1T-nickel ditelluride (space group No. 164) by vdW-DF-cx -> energy of formation -0.25 eV/atom; vs observed: formation enthalpy -21 kcal/mol (298 K)
Magnéli phase V5O9 by rev-vdW-DF2 -> energy of formation -2.52 eV/atom; vs observed: formation enthalpy -3393 kJ/mol (powder, 298.15 K, combustion calorimetry)
MnB4 (manganese tetraboride) (space group No. 14) by revTPSS -> energy of formation -0.32 eV/atom
Nb2AlC MAX phase by OFR2 -> energy of formation -0.60 eV/atom
Y2Mo4O15 (space group No. 14) by vdW-DF3-opt2 -> energy of formation -2.58 eV/atom
Rb2CuVS4 (space group Fddd) by PBE -> energy of formation -1.05 eV/atom
double perovskite barium zinc tungstate by HSE06 -> energy of formation -2.50 eV/atom
olivine LFP by rVV10 -> energy of formation -2.05 eV/atom; vs observed: formation enthalpy -1616 kJ/mol, or -2.393 eV/atom (triphylite, 298 K)
Rb2In2(Te4O10)(TeO3)2 (space group No. 2) by HSEsol -> energy of formation -1.31 eV/atom
layered monoclinic germanium disulfide by HSE06 -> energy of formation -0.40 eV/atom; vs observed: formation enthalpy -125 kJ/mol (at 298 K, by fluorine bomb calorimetry)
CsInTe2 (space group C2/c) by optB86b-vdW -> energy of formation -0.74 eV/atom
double perovskite strontium yttrium tantalate by r2SCAN+D4 -> energy of formation -3.51 eV/atom